Simulation summary

BiO2Rb (R-3m, #166) / r2SCAN+rVV10 / volume per atom: 18 Å³ per atom
LiGaS2 (P3121) / r2SCAN+rVV10 / volume per atom: 19 Å³ per atom; vs lab value: LiGaS2 (Pna21): volume 19.90 Å³/atom (diffraction)
CrNaO4Tc (P1, #1) / r2SCAN+U / volume per atom: 12 Å³ per atom
CuS8Zr4 (F-43m, #216) / PBE / volume per atom: 22 Å³ per atom
Ge4LiPt (I4/mcm, #140), no spin / r2SCAN / volume per atom: 17 Å³ per atom
Al2C12Sr3 (P-6m2, #187) / r2SCAN+rVV10 / volume per atom: 14 Å³ per atom
NaV2F6 (P-31m) / r2SCAN+rVV10 / volume per atom: 13 Å³ per atom
Ba3P14 (P-4m2, #115) / r2SCAN+rVV10 / volume per atom: 26 Å³ per atom; vs lab value: Ba3P14 (P21/c): volume 24.94 Å³/atom (diffraction)
Ba3Mn4O11Y2 (I4/mmm, #139) / r2SCAN / volume per atom: 14 Å³ per atom
NbSiTa (Pnma, #62) / PBE / volume per atom: 17 Å³ per atom
CdCuFe4O8 (Cm, #8) / r2SCAN / volume per atom: 11 Å³ per atom
Al2F5NSr (Immm, #71) / r2SCAN / volume per atom: 13 Å³ per atom